Compound & Space group & System & Functional & Remark & Result & experiment \\
\hline
γ-titanium monohydride & P4$_2$/mmc & under an applied pressure of 5 GPa & MS2 & - & average DOS within approximately ±0.2 eV of the Fermi level 0.476 states/eV per atom; avg. Fermi velocity v$_F$ 2.871 10⁵ m/s & - \\
ordered In$_{0.5}$Al$_{1.5}$O$_3$ & R3 & (10$\bar{1}$0) in-plane biaxial strain of -0.75% & PBE & - & m$_e$* 0.35 m_0 & - \\
CdInAlO$_4$ & R3m & under an applied pressure of 5 GPa & PBE & - & volume per atom 12.3 Å3/atom & - \\
ZrSSe & C2/m & - & r²SCAN+D3(BJ) & - & average nearest-neighbor distance at the 6-coordinate Zr site 2.626 Å & - \\
Ge$_4$OS$_3$ & Pm & ε = -2.4% along [010], all other strain components zero & HSE06@PBE & doubtful: differences from other cells or methods may come from unequal k-meshes, smearings or other settings & calculated electronic band gap 1.11 eV & - \\
InCuO & Aem2 & ε_[100] = -3%, uniaxial & revPBE & - & volume per atom 18.5 Å3/atom & - \\
K$_2$SnBrClI$_4$ & I4mm & - & r2SCAN & - & volume per atom 39.2 Å3/atom & - \\
ordered Hf$_{0.5}$Zr$_{0.5}$S$_2$ & Cmmm & - & PBEsol & - & calculated electronic band gap 0.24 eV & - \\
zinc blende ZnS & - & - & PBE & - & volume per atom 20.2 Å3/atom & volume 19.09 Å³/atom (diffraction) \\
cubic barium stannate & Pm$\bar{3}$m & - & LAK & - & bulk modulus K 158 GPa & bulk modulus 146 GPa (cubic, ceramic) \\
Sr$_2$ZnBi$_2$ & Ibam & ε_[001] = +2.4%, uniaxial & PBE & doubtful & average DOS within approximately ±0.2 eV of the Fermi level 0.085 states/eV per atom & - \\
MnSe & P63/mmc & +1% uniaxial strain along [0001] & PBE & - & largest local magnetic moment (spin contribution) 3.945 μ_B; strain energy 0.435 meV per atom; uniaxial stress (tension positive) 0.913 GPa & - \\
Fe$_2$PtPd & Pmmm & - & EAM (force field) & - & G$_{Hill}$ 57.65 GPa; Young's modulus (Voigt–Reuss–Hill average) 156.9 GPa & - \\
As6SSe4Te4 & - & sheet & LAK & doubtful & electron affinity 4.11 eV & - \\
AgCuCl2 & P3m1 & +3.6% biaxial strain in the (0001) plane & GW (G0W0@PBE) & - & calculated electronic band gap 1.23 eV & - \\
TaWMoSi$_6$ & Cm & - & LDA & - & heat of formation -0.51 eV atom⁻¹ & - \\
In3P2As & P3m1 & - & GFN1-xTB (tight binding) & - & volume per atom 27.0 Å3/atom & - \\
tin monoxide (SnO) & - & atomically thin sheet, uniaxial strain ε$_{xx}$ = +1.2%, x ∥ shortest lattice vector & HSEsol & - & calculated E$_g$ (direct) 4.013 eV & - \\
1T-tin disulfide & - & (0001) in-plane biaxial strain of -1% & PBE+D3(BJ) & - & volume per atom 22.2 Å3/atom & - \\
ordered Mg$_{0.25}$Zn$_{0.75}$O & P3m1 & (0001) in-plane biaxial strain of +1% & GW (G0W0@PBE) & - & calculated E$_g$ (direct) 2.367 eV & Mg0.25Zn0.75O (alloy, wurtzite, P63mc): band gap 3.8 eV (film, 300 K, optical absorption) \\
ordered In$_{0.5}$Ga$_{0.5}$As & R$\bar{3}$m & - & r2SCAN & - & heat of formation -0.09 eV atom⁻¹ & - \\
Ir$_6$AgNi & P$\bar{6}$m2 & - & vdW-DF-C09 & - & average DOS within approximately ±0.2 eV of the Fermi level 1.915 states/eV per atom; spin polarisation in the vicinity of the Fermi level -4.08 %; largest local magnetic moment (spin contribution) 0.247 μ_B & - \\
Sb$_2$AlP$_3$ & P$\bar{3}$m1 & - & LDA & without LO-TO splitting & maximum zone-center phonon frequency (no LO-TO splitting) 273 1/cm & - \\
W$_2$MoO$_9$ & P4/mmm & - & PBEsol & - & average DOS within approximately ±0.4 eV of the Fermi level 0.110 states/eV per atom & - \\